Computed values

HSE predicts that Mg2ZnN2 in I4/mmm has a computed Eg^dir of 3.27 eV.
HSE predicts that delafossite LuAgO₂ has a computed Eg^dir of 4.34 eV.
HSE gives hexagonal LiAsF₆·3H₂O in P6₃mc a computed Eg^dir of 6.27 eV.
In the lab, MgGeO3 (Pbca) shows an optical gap of 5.68 eV (polycrystal, 295 K, diffuse reflectance). HSE predicts that clinopyroxene MgGeO₃ has a computed Eg^dir of 4.73 eV and a computed energy gap including spin-orbit interaction of 4.59 eV.